rocksalt silver(I) chloride, at 1 GPa
functional: GW (G0W0@PBE)
computed band gap: 2.17 eV
expt.: AgCl (Fm-3m) at ambient pressure: band gap 3.0 eV

Nb₂AlNaO₆ (space group P4/mmm)
functional: MACE-MPA-0 (machine-learned potential)
remark: without LO-TO splitting
highest zone-center phonon: 663 cm-1

Li₂H₆SeSO₁₀ (space group P1), +0.8% biaxial strain in the (010) plane
functional: HSEsol
computed band gap: 6.05 eV

calcium nitride hydride (space group P3̄m1), +3% shear strain between [11-20] and [1-100]
functional: HSE06@PBE
computed band gap: 2.66 eV

GeBiSb₃Te₇ (space group P3m1)
functional: rVV10
volume: 33.5 Å³/atom

CsGeI2Br (space group Pmmm), -1% uniaxial strain along [100]
functional: PET-MAD-S 1.6 (machine-learned potential)
volume: 39.0 Å³/atom

Al₂Zr₅C₃ (space group R3̄m), -3% biaxial strain in the (0001) plane
functional: PBEsol
computed band gap: 0.00 eV

TaNbC2 (space group P-6m2)
functional: PBE
formation energy: -0.57 eV/atom

Ta₂ScYO₈ (space group C2), +4.5% shear strain between [100] and [010]
functional: LDA
computed smallest direct gap: 3.819 eV

Ga₃InSe₂S₂ (space group P3m1)
functional: PBE+D3(BJ)
computed smallest direct gap: 0.843 eV

CeCsO₂ (space group P4/mmm), +1% uniaxial strain along [001]
functional: LDA
computed band gap: 0.00 eV

Ti3C2Ta (space group P63/mmc)
functional: PET-OMat-S (machine-learned potential)
lowest optical phonon at the zone centre (negative if imaginary): 28.82 cm⁻¹